Formula & Symmetry & System & Functional & Remark & Result & observed \\
\hline
ZnGePSb & Cc & - & MS0 & doubtful: it includes the strain energy of another functional's geometry & formation energy per atom -0.07 eV atom⁻¹ & - \\
TaTe2 & P-6m2 & - & HSE06+D3(BJ) & - & calculated bandgap 0.00 eV & TaTe2 (C2/m): band gap 0 eV (metallic, no gap) \\
CsRbZn$_2$SbP & P3m1, No. 156 & 1/1 superlattice & SCAN+rVV10 & doubtful: it includes the strain energy of another functional's geometry & formation energy per atom -0.41 eV atom⁻¹ & - \\
Ti2In & Cmcm & - & TM & doubtful: it includes the strain energy of another functional's geometry & formation energy per atom -0.21 eV atom⁻¹ & - \\